Simulation summary

r2SCAN0 gives W4S5Se3 [Pm] (Pm order with 45% unlike pairs) a calculated band gap of 2.1 eV. DFT (PBEsol) predicts that TiO2-II [Pbcn] (-0.8% uniaxial strain along [001]) has a maximum first-shell bond length around oxygen of 2.089 angstrom and a mean transverse strain ε$_{trans}$ of 0.269 %. DFT (PBEsol) predicts that AuAgHg2 [Pmm2] has a volume per atom of 19 Å³/atom. DFT (PBE) predicts that tetragonal Pt$_{2}$Mn$_{5}$Re [#123] (-1.5% (001) biaxial strain) has a net magnetic moment μ of 0.4 μB/atom. DFT (PBE) gives tetragonal BiNaRb$_{2}$Cl$_{6}$ [#123] a formation energy of -1.6 eV per atom. SCAN predicts that triclinic AlSc$_{2}$YN$_{4}$ [#1] (P1 configuration, 58% heteroatomic pairs) (remark: doubtful: it includes the strain energy of another functional's geometry) has a formation energy of -1.8 eV per atom. SevenNet-l3i5 (machine-learned potential) predicts that cubic AlTa$_{6}$Si [#200] has a lowest q = 0 optical phonon frequency ν$_{opt}$ (minus sign if imaginary) of 78.84 1/cm. MACE-MPA-0 (machine-learned potential) predicts that Heusler TiCo2Sn [Fm-3m] has a formation energy of -0.4 eV per atom. In experiments on TiCo2Sn (Fm-3m), the formation enthalpy is -154 kJ/mol (powder, 298 K, high-temperature direct synthesis calorimetry). DFT (PBEsol) predicts that Sr2CoTeO6 [I4/m] has a net magnetic moment μ of 0.3 μB/atom. DFT (PBEsol) predicts that orthorhombic ZnCdF$_{4}$ [#65] has a lowest q = 0 optical phonon frequency ν$_{opt}$ (minus sign if imaginary) of 38.04 1/cm. DFT-LDA gives tetragonal RuTaBa$_{2}$O$_{6}$ [#123] a net magnetic moment μ of 0.0 μB/atom. DFT (PBE) predicts that monoclinic Hg$_{4}$SSe$_{2}$Te [#6] has a volume per atom of 31 Å³/atom. GFN1-xTB (tight binding) gives monoclinic Al$_{5}$PAs$_{4}$ [#8] a G$_{Hill}$ of 30.00 GPa, a Young's modulus E in the Hill approximation of 78.45 GPa, a ν$_{H}$ of 0.308, an empirical-model Hv of 4.530 GPa, a longitudinal acoustic velocity (polycrystalline average) of 5.489 km s⁻¹ and an aggregate shear-wave velocity V$_{S}$ of 2.893 km s⁻¹. PW91 predicts that orthorhombic Zn$_{3}$CrAs$_{2}$Cl$_{2}$ [#35] (+4.5% shear, axes [010] and [001]) has a net magnetic moment μ of 0.5 μB/atom. vdW-DF-C09 predicts that tetragonal Ni$_{9}$PtFe$_{2}$ [#123] (+2% (001) biaxial strain) has a N(E) within ~0.4 eV of E$_{F}$ of 1.073 states/eV per atom, a near-E$_{F}$ spin polarization of -49.98 % and a highest spin moment of any atom of 2.745 μ_B. rev-vdW-DF2 predicts that hexagonal ReSnS$_{4}$ [#187] has an a-axis length of 3.431 angstrom, a c of 11.84 angstrom, a crystallographic density D$_{x}$ of 5.958 g/cc and a ⟨d$_{NN}$⟩ of 2.506 angstrom.